1. Sr2HfZrO6 in P4/mmm, No. 123: DFT-PBE mass density 6.237 g/cc, nearest-neighbor distance averaged over all atoms 2.252 Å, a 4.160 Å, lattice parameter c 8.322 Å, average distance from the Zr site to its 6 nearest neighbors 2.081 Å
2. NaLuSe2 in R-3m, No. 166, constrained to the NaLuS2 lattice: DFT-PBE (remark: without LO-TO splitting) top zone-centre optical mode 217 cm^-1
3. Ti3V3Al2C4 in P3m1, No. 156: MACE-MPA-0 (machine-learned potential) enthalpy of formation -0.68 eV/atom
4. wurtzite SnC in P6_3mc, No. 186, +1.5% isotropic strain within the (0001) plane: optB88-vdW calculated Eg 0.52 eV
5. AlYO3 in P3m1, No. 156, under 4.5 GPa: DFT-r2SCAN harmonic mean of the directional hole effective masses 1.289 m₀
6. Ti in Fm-3m, No. 225, +1.5% isotropic strain within the (110) plane: optB88-vdW average volume per atom 17.4 Å3/atom [lab value: unstrained Ti (P63/mmc): volume = 17.66 Å³/atom (diffraction)]
7. Bi2S2ICl in Pmn2_1, No. 31: PBE+D3(BJ) electron effective mass m* 0.38 m₀
8. Ge9Si in R3m, -0.5% biaxial strain in the (0001) plane: DFT-r2SCAN strain energy 0.683 meV atom⁻¹, mean in-plane stress σ∥ (positive = tensile) -0.968 GPa